GGA-PBEsol gives ScZrPd4Ga2 [P-6m2] a heat of formation of -0.82 eV/atom.

r²SCAN predicts that Li2MgSiSe3S [P1] has a ρ_calc of 3.043 g/cm^3, a mean nearest-neighbor separation of 2.315 Å, an a of 5.813 Å, a length of lattice vector b of 5.852 Å, a c of 6.734 Å and an average distance from the Si site to its 4 nearest neighbors of 2.244 Å.

r²SCAN predicts that La3As2Se [Immm] (using the La3As2S cell parameters) (remark: without LO-TO splitting) has a top zone-centre optical mode of 177 cm^-1.

In the lab, unstrained LiInTe2 (tetragonal, I-42d) shows a band gap of 1.5 eV (direct). HSE06 predicts that LiInTe2 [P-3m1] (+1.5% uniaxial strain along [11-20]) has a computed minimum vertical band gap of 1.518 eV, an E_strain of 0.901 meV/atom and a uniaxial stress (tension positive) of 0.694 GPa.

LDA predicts that AlBN2 [Pm] (+1% uniaxial strain along [100]) has a frequency of the lowest Γ-point optical mode (negative values denote imaginary frequencies) of 279.9 cm^-1.

GGA-PBEsol predicts that InAl3P2As2 [R3m] (+1% biaxial strain in the (0001) plane) has an E_strain of 2.223 meV/atom and a mean biaxial stress (tension positive) of 1.540 GPa.

LDA gives Sn2Si2CGe3 [Amm2] (uniaxial [001] strain of -4.5%) a frequency of the lowest Γ-point optical mode (negative values denote imaginary frequencies) of 50.30 cm^-1.

rVV10 gives ordered AuPTe0.5Se1.5 [P1] a heat of formation of 0.02 eV/atom.

WC predicts that Ti2SnN [R-3m] has an electronic density of states near the Fermi level (within about 0.2 eV) of 0.712 states/eV per atom and a Fermi-surface average of vF of 3.807 10⁵ m/s.

GGA-PBEsol gives ThNF [R-3m] (biaxially strained by +1.5% in the (0001) plane) an atomic volume of 15.6 Å^3/atom.

When unstrained Ga2O3 (C2/m) is measured, the volume is 10.44 Å³/atom (273 K, diffraction). GGA-PBEsol predicts that Rh2O3(II)-type Ga2O3 (uniaxial [001] strain of +1%) has an atomic volume of 9.5 Å^3/atom.

PBEsol+DMFT predicts that LaPd2GeSi [I4mm] (on the lattice of LaCu2GeSi) has a largest screened d-shell local moment in the paramagnetic phase of 0.015 μ_B, a largest instantaneous d-shell magnetic moment of 0.756 μ_B and a quasi-particle mass in units of the bare band mass of 1.014.

r2SCAN+D4 gives ordered Fr3SeI0.5Br0.5 [P-6m2] (remark: doubtful) a hole effective mass (harmonic mean over directions) of 3.873 m₀.

HSE12 predicts that Nb2MnRu [Fm-3m] (remark: doubtful) has an electronic density of states near the Fermi level (within about 0.2 eV) of 0.349 states/eV per atom.

r²SCAN predicts that Ti4ZnInN2 [P-6m2] (-1% uniaxial strain along [1-100]) has an atomic volume of 13.6 Å^3/atom.

r²SCAN gives ordered Cd0.75Zn0.25O [Cmmm] an atomic volume of 12.4 Å^3/atom.

MACE-MPA-0 (machine-learned potential) predicts that VMnIrPt [Pmmm] has a frequency of the lowest Γ-point optical mode (negative values denote imaginary frequencies) of 96.77 cm^-1.

HSE03+SOC gives AgCuZnSiSe4 [I-4] a computed band gap of 1.17 eV.

GGA-PBEsol gives TaIrPtAl [R3m] (using the TaIrCoAl cell parameters) an electronic density of states near the Fermi level (within about 0.4 eV) of 0.804 states/eV per atom and a frequency of the highest optical mode at Γ in the computed cell of 317.4 cm^-1.

PET-OMat-S (machine-learned potential) predicts that ZnMoO4 [C2/c] (remark: doubtful: the cell is unstable against strain in DFT) has a Hill-averaged shear modulus GH of 23.42 GPa, a VRH Young's modulus of 63.47 GPa, a VRH Poisson's ratio of 0.355, a longitudinal sound velocity vl (polycrystalline) of 4.499 km s⁻¹, an isotropic aggregate VS of 2.133 km s⁻¹ and an elastic-constant Debye temperature TD of 311.1 K.

GGA-PBEsol predicts that CdLa2VO6 [R-3] has an atomic volume of 12.9 Å^3/atom.

PET-OMAD-S (machine-learned potential) gives SrAuGe3 [I4mm] an atomic volume of 21.2 Å^3/atom.

SevenNet-l3i5 (machine-learned potential) predicts that GaAl5PAs5 [P3m1] has a frequency of the lowest Γ-point optical mode (negative values denote imaginary frequencies) of 39.82 cm^-1.

WC gives BaCaCu2P2 [P-3m1] a computed band gap of 0.00 eV.

r²SCAN gives Li2CdSiSe3Te [Cm] an atomic volume of 25.4 Å^3/atom.

TM predicts that Mo3Rh [Pm-3n] has an electronic density of states near the Fermi level (within about 0.2 eV) of 1.329 states/eV per atom.

PBEsol+DMFT gives NbAgCo4 [F-43m] a largest screened d-shell local moment in the paramagnetic phase of 0.441 μ_B, a largest instantaneous d-shell magnetic moment of 1.759 μ_B and a quasi-particle mass in units of the bare band mass of 1.737.

BEEF-vdW gives K2CaSnS4 [P2/m] a frequency of the lowest Γ-point optical mode (negative values denote imaginary frequencies) of 55.86 cm^-1.

GGA-PBEsol gives ordered SnS0.6Se0.4 [R-3m] (using the Pb5S3Se2 cell parameters) a mean nearest-neighbor separation of 2.983 Å and an average distance from the Sn site to its 6 nearest neighbors of 2.991 Å.

r2SCAN+D4 gives ordered Cs0.5Rb0.5GaO2 [I-4] a static εr of 9.9.

r²SCAN predicts that In6PSb5 [Pmm2] has an a of 4.557 Å, a length of lattice vector b of 13.72 Å, a c of 6.430 Å, a ρ_calc of 5.487 g/cm^3 and a mean nearest-neighbor separation of 2.747 Å.

As measured, BN (hexagonal (h-BN), P63/mmc) has a smallest direct gap of 6.45 eV (film, doped, 300 K, photocurrent excitation spectroscopy). non-SCC DFTB (tight binding) gives cubic BN (uniaxial [111] strain of -1%) a computed minimum vertical band gap of 8.887 eV.